Calculated properties

Bi2MoO6 (space group Cmce) by HSE06 -> theoretical energy band gap 0.91 eV; vs measured: Bi2MoO6 (Pca21): band gap 2.7 eV (approximate value)
CuAu-ordered AsGa₂Sb by HSE06 -> theoretical energy band gap 0.66 eV; vs measured: GaAs0.5Sb0.5 (alloy, F-43m): band gap 0.81 eV
K2MgZnF6 (space group P4/mmm) by r2SCAN -> theoretical energy band gap 5.94 eV
BiGd₃Mo₆O₂₄ (space group P1) by HSE06 -> theoretical energy band gap 4.16 eV
Ag₈AlRh₇S₁₆ (space group C2/m) by r2SCANh -> theoretical energy band gap 1.78 eV
Gd₂NiO₄ (space group I4/mmm) by r2SCAN+U+rVV10 -> theoretical energy band gap 1.67 eV
Sr3Al2O6 (space group P21) by r2SCAN+rVV10 -> theoretical energy band gap 3.47 eV; vs measured: Sr3Al2O6 (Pa-3): band gap 6.3 eV
Ba₃Ge₂O₇ (space group I4/mmm) by r2SCAN -> theoretical energy band gap 1.74 eV
Ge₂Mn₂Tb (space group I4/mmm) by r2SCAN (remark: 4f levels left out) -> theoretical energy band gap 0.00 eV
As₂O₈Zn₃ (space group P2₁/c) by HSE06 -> theoretical energy band gap 4.42 eV
Cu2BeGeSe4 (space group I-42m) by HSE06 -> theoretical energy band gap 0.73 eV
Li4NCl (space group R-3m) by HSE06 -> theoretical energy band gap 2.84 eV
AsCl₂Pr₃S₅ (space group Cc) by HSE06 (remark: 4f levels left out) -> theoretical energy band gap 3.13 eV
MnP-type IrSi by r2SCAN+rVV10 -> theoretical energy band gap 0.00 eV
O₆Pa₂Pr (space group P3̄m1) by HSE06 (remark: 4f levels left out) -> theoretical energy band gap 0.00 eV
SSeTe₂Zn₄ (space group I4̄2m) by HSE06+D3 -> theoretical energy band gap 2.02 eV
LuO₄Ta (space group P2/c) by an optimally tuned hybrid with spin-orbit coupling -> theoretical energy band gap 6.76 eV
Bi2CdS4 (space group R-3m) by DD-r2SCANH with spin-orbit coupling -> theoretical energy band gap 0.93 eV
Ti4Co3Ni9 (space group P-6m2) by r2SCAN -> theoretical energy band gap 0.00 eV
In₃Na₃O₈Pt (space group R3̄m) by G0W0 with spin-orbit coupling -> theoretical energy band gap 3.83 eV
Hg₅S₄Te (space group P3m1) by HSE06 -> theoretical energy band gap 0.00 eV
O₇Pa₂Pb₂ (space group Cmmm) by HSE06 -> theoretical energy band gap 3.20 eV
Bi₂O₇Si₂ (space group C2/m), start: r²SCAN by GW (G0W0 from r2SCAN) -> theoretical energy band gap 4.26 eV
Ga₂GeN₄Zn (space group I4̄2m), start: r²SCAN by GW (G0W0 from r2SCAN) -> theoretical energy band gap 3.25 eV; vs measured: Ga2GeN4Zn (alloy, P63mc): band gap 3.02 eV